Calculated properties

DFT-HSE06 predicts that Sc2MoO6 in I-42m, No. 121 has a calculated band gap Eg of 4.66 eV. DFT-PBEsol predicts that the (100) face of BaAg2SiSe2Te2 in C2, No. 5 (7.3 Å thick) has a calculated band gap Eg of 1.48 eV. HSEsol predicts that Ru5CoAl6 in Cmmm, No. 65 has a calculated band gap Eg of 0.00 eV. MS-B86bl gives the (001) surface of Pd2Au2Ag3 in C2/m (12.5 Å film) a calculated band gap Eg of 0.00 eV. DFT (LDA) gives the (100) face of ordered InAs0.5Sb0.5 in P4/nmm, No. 129 (11.3 Å thick) a calculated band gap Eg of 0.00 eV. Experimentally, InAs0.5Sb0.5 (alloy, zinc blende, F-43m) has a band gap of 0.11 eV (film, 5 K, magneto-infrared transmission). DFT-PBEsol gives Y2MnGa3 in P63/mmc, No. 194 a calculated band gap Eg of 0.00 eV. N12-SX gives Pt3SeS5 in Cm, No. 8 a calculated band gap Eg of 1.50 eV. HISS gives Mo3S2SeTe3 in Cm a calculated band gap Eg of 1.24 eV. HISS+SOC predicts that the (100) face of ordered PbSe0.5Te0.5 in I41/amd, No. 141 (6.3 Å thick) has a calculated band gap Eg of 1.40 eV. Experiment gives bulk PbSe0.5Te0.5 (alloy, Fm-3m) a band gap of 0.3 eV (300 K, optical gap). DFT-HSE06 predicts that Ac2Cd2AsPO2 in Imma, No. 74 has a calculated band gap Eg of 1.86 eV. DFT-r2SCAN gives Mo4Rh8Co3Ni in Cm, No. 8 a calculated band gap Eg of 0.00 eV. DSH gives CsPS3 in Immm a calculated band gap Eg of 4.42 eV. HSE12s predicts that the (100) face of Pt4CuSn in C2/m, No. 12 (8.8 Å thick) has a calculated band gap Eg of 0.00 eV. DFT-HSE06 gives the (11-20) face of Sr2PdZn in R3m, No. 160 (6.6 Å thick) a calculated band gap Eg of 0.00 eV. DFT-r2SCAN gives VRu2Ga in P42/mmc a calculated band gap Eg of 0.00 eV. DFT-PBEsol gives WCr3 in Fm-3m a calculated band gap Eg of 0.00 eV.